{"formula": "filled skutterudite EuOs4Sb12", "xc": "GGA-PBE", "remark": "doubtful", "density of states within about 0.4 eV of the Fermi level [states/eV per atom]": 0.567, "spin polarisation near the Fermi level [%]": 27.66}
{"formula": "TiNbAlC", "sg": "P-6m2", "case": "-0.5% isotropic strain within the (0001) plane", "xc": "GGA-PBE", "density of states within about 0.2 eV of the Fermi level [states/eV per atom]": 0.336}
{"formula": "dicesium oxide (Cs2O)", "sg": "R-3m", "case": "[0001], [1-100] shear strain component = +1.5%", "expt.": "unstrained Cs2O (R-3m): smallest direct gap = 2.2 eV (powder, 4.2 K, optical absorption)", "xc": "GGA-PBE", "computed smallest direct gap [eV]": 1.026}
{"formula": "SiSe2", "sg": "P21/c", "xc": "HSE", "computed smallest direct gap [eV]": 3.127}
{"formula": "BaCaHf2O6", "sg": "P4/mmm", "case": "with the lattice vectors of BaCaTi2O6", "xc": "r²SCAN", "mean distance to the nearest neighbour [Å]": 2.113, "mean distance from the Hf site to its 6 nearest neighbours [Å]": 1.965}
{"formula": "beta-trigermanium tetranitride", "sg": "P6_3/m", "xc": "GGA-PBEsol", "electron effective mass [electron masses]": 0.25}
{"formula": "tetragonal BaTiO3", "sg": "P4mm", "case": "+1% uniaxial strain along [001], other dimensions held", "xc": "rigid-ion Morse (force field)", "remark": "doubtful", "energy relative to the unstrained cell [meV/atom]": 0.880, "uniaxial stress, positive in tension [GPa]": 2.164}
{"formula": "InB6N7", "sg": "Fmm2", "xc": "PET-OMat-S+D3(BJ) (machine-learned potential)", "volume [Å³ per atom]": 9.7}
{"formula": "B2Te5", "sg": "I4/m", "xc": "HSE06@PBE", "computed band gap [eV]": 1.27}
{"formula": "PdWS3Se", "sg": "P3m1", "case": "at 3 GPa", "xc": "rev-vdW-DF2", "change in volume [%]": -5.561}
{"formula": "layered lithium niobite", "case": "(11-20) in-plane biaxial strain of +2%, no out-of-plane cell relaxation", "xc": "GW (G0W0 from PBE)", "computed smallest direct gap [eV]": 2.267}
{"formula": "BiVSe4", "sg": "P-6m2", "case": "+3% shear strain between [11-20] and [0001]", "xc": "PBE+D3(BJ)", "magnetic moment [μB per atom]": 0.17}
{"formula": "β-sodium tetrathioantimonate", "case": "[111] axis strained uniaxially by +2%", "expt.": "unstrained Na3SbS4 (P-421c): volume = 23.39 Å³/atom (diffraction)", "xc": "MACE-MPA-0+D3(BJ) (machine-learned potential)", "volume [Å³ per atom]": 22.3}
{"formula": "PdAu3Ag", "sg": "P3m1", "case": "on the lattice of PdAu3In", "xc": "optB88-vdW", "density of states within about 0.2 eV of the Fermi level [states/eV per atom]": 0.331}
{"formula": "TiZrTe4", "sg": "P2/m", "case": "[010] axis strained uniaxially by -1.2%", "expt.": "TiZrTe4 (P2/m): c = 6.55 Å (X-ray diffraction, on the paper's own axes)", "xc": "rev-vdW-DF2", "lattice constant a [Å]": 6.598, "lattice constant b [Å]": 3.792, "lattice constant c [Å]": 6.706, "density [g/cm³]": 6.429, "mean distance to the nearest neighbour [Å]": 2.808, "shortest distance from Ti to its first shell of neighbours [Å]": 2.783}
{"formula": "Ge7C", "sg": "P3m1", "case": "+1.5% shear strain between [0001] and [1-100]", "xc": "GGA-PBE", "remark": "doubtful", "density of states within about 0.4 eV of the Fermi level [states/eV per atom]": 0.120}
{"formula": "LaRhIn5", "sg": "P4/mmm", "expt.": "a = 4.677 Å (single crystal, single-crystal X-ray diffraction)", "xc": "GGA-PBEsol", "lattice constant a [Å]": 4.663, "lattice constant c [Å]": 7.556, "density [g/cm³]": 8.246, "mean distance to the nearest neighbour [Å]": 2.905}
{"formula": "dicalcium nitride hydride (Ca2NH)", "sg": "P-3m1", "case": "with the lattice vectors of Ca2NF", "xc": "GGA-PBE", "computed smallest direct gap [eV]": 1.859}
{"formula": "ReSSe", "case": "sheet", "xc": "LDA (VWN)", "computed band gap [eV]": 0.00}
{"formula": "antifluorite dipotassium hexabromoplatinate", "xc": "PBE0@PBE", "computed band gap [eV]": 2.78}
{"formula": "Cu2InAlO4", "sg": "P-3m1", "case": "[1-100] axis strained uniaxially by +3.6%", "xc": "LDA", "lowest optical phonon at the zone centre (negative if imaginary) [cm⁻¹]": 39.81}
{"formula": "rhombohedral BiAlO3", "xc": "HSEsol", "computed band gap [eV]": 4.09}
{"formula": "GaAs", "sg": "P63mc", "case": "on the lattice of InAs", "expt.": "unstrained GaAs (zincblende, F-43m): bulk modulus = 75.5 GPa (300 K)", "xc": "PW91", "bulk modulus [GPa]": 17}
{"formula": "WGa2B2", "sg": "Imm2", "case": "-2.4% biaxial strain in the (100) plane", "xc": "r²SCAN", "remark": "doubtful", "density of states within about 0.2 eV of the Fermi level [states/eV per atom]": 0.047}
{"formula": "Ge3Si2C", "sg": "Cm", "xc": "PET-OMAD-S (machine-learned potential)", "shear modulus (Hill average) [GPa]": 44.55, "Young's modulus (Hill average) [GPa]": 112.4, "Poisson's ratio (Hill average)": 0.261, "Vickers hardness (empirical estimate) [GPa]": 6.727, "longitudinal speed of sound in a polycrystal [km/s]": 5.730, "transverse speed of sound in a polycrystal [km/s]": 3.257}
{"formula": "In4NPAs2", "sg": "P-42m", "case": "0.5 GPa", "xc": "GGA-PBEsol", "lattice constant a [Å]": 5.730, "lattice constant c [Å]": 5.753, "density [g/cm³]": 5.750, "mean distance to the nearest neighbour [Å]": 2.364, "shortest distance from P to its first shell of neighbours [Å]": 2.543, "longest distance from P to its first shell of neighbours [Å]": 2.543}
{"formula": "CdZnO2", "sg": "P3m1", "xc": "GGA-PBEsol", "bulk modulus [GPa]": 117}
{"formula": "NiCuAl2", "sg": "P4/mmm", "case": "-4.5% isotropic strain within the (110) plane", "xc": "MACE-MPA-0 (machine-learned potential)", "remark": "without LO-TO splitting", "highest zone-center phonon [cm⁻¹]": 401}
{"formula": "Ba2ZrTiO6", "sg": "Pmm2", "case": "3 GPa", "expt.": "Ba2ZrTiO6 (alloy, Pm-3m) at ambient pressure: band gap = 3.3 eV (diffuse reflectance)", "xc": "r2SCAN+D3(BJ)-ATM", "computed band gap [eV]": 2.83}
{"formula": "BiSb3S6", "case": "sheet", "xc": "r2SCAN+rVV10", "remark": "doubtful", "electron affinity [eV]": 5.11}
{"formula": "rocksalt strontium monosulfide", "sg": "Fm-3m", "expt.": "band gap = 4.1 eV (298 K)", "xc": "GW (G0W0 from PBE)", "computed band gap [eV]": 4.08}
{"formula": "BaZnCO3F2", "sg": "P63/m", "case": "+3% biaxial strain in the (10-10) plane, other dimensions held", "xc": "GGA-PBEsol", "electron effective mass [electron masses]": 0.53}